DFT results

Compound & Symmetry & Case & Method & Remark & Result & lab value \\
\hline
HSbTe2 & C2/m, monoclinic & - & r²SCAN+D3(BJ) & - & average volume per atom 28.5 A^3/atom & - \\
CaLaRu4Ge4 & P4/mmm, tetragonal & - & hybrid DFT (HSE06) & - & formation enthalpy -0.72 eV atom⁻¹ & - \\
VMoPt8 & P4/m, tetragonal & - & DFT-PBEsol & - & K0 290 GPa & - \\
Hf3Se2Te4 & P-3m1, trigonal & - & optB88-vdW & without LO-TO splitting & highest optical phonon frequency at Γ 206 1/cm & - \\
Hg3ZnS2Se2 & P3m1, trigonal & under uniaxial strain of +0.5% in the [1-100] direction & DFT (r2SCAN) & - & a-axis lattice constant 4.177 Å; cell length c 13.90 Å; volumetric mass density 7.056 g cm⁻³; average nearest-neighbor distance 2.526 Å; minimum first-shell coordination distance d_min of Zn 2.449 Å; distance from zinc to the furthest atom in its first coordination sphere 2.493 Å & - \\
BaAg2ZnPb & Imm2 & - & HISS & - & average volume per atom 26.2 A^3/atom & - \\
TaNb2Si6 & I212121 & I212121 order with 33% unlike pairs & DFT-PBEsol & - & average volume per atom 14.4 A^3/atom & - \\
As4Te3 & R-3m, rhombohedral & - & SevenNet-l3i5 (machine-learned potential) & - & elastic stiffness constant C44 10.92 GPa; Voigt-Reuss-Hill Poisson ratio ν_VRH 0.306; vL (polycrystal) 2.519 km s⁻¹; aggregate shear-wave velocity VS 1.331 km s⁻¹; Debye characteristic temperature from elastic data 146.3 K & - \\
LuLiO2 & P6_3/mmc, hexagonal & - & MACE-MPA-0 (machine-learned potential) & - & formation enthalpy -3.07 eV atom⁻¹ & - \\
InB2NSb2 & P3m1, trigonal & - & DFT-PBEsol & - & formation enthalpy 0.19 eV atom⁻¹ & - \\
Cs3Rb2CuBiSb & R3m, rhombohedral & pressurized to 4 GPa & BEEF-vdW & - & conduction-band effective mass 0.53 m₀ & - \\
La2MoO6 & Ccce, orthorhombic & - & DFT-PBEsol & - & average volume per atom 14.6 A^3/atom & La2MoO6 (I-42m): volume 14.85 Å³/atom (diffraction) \\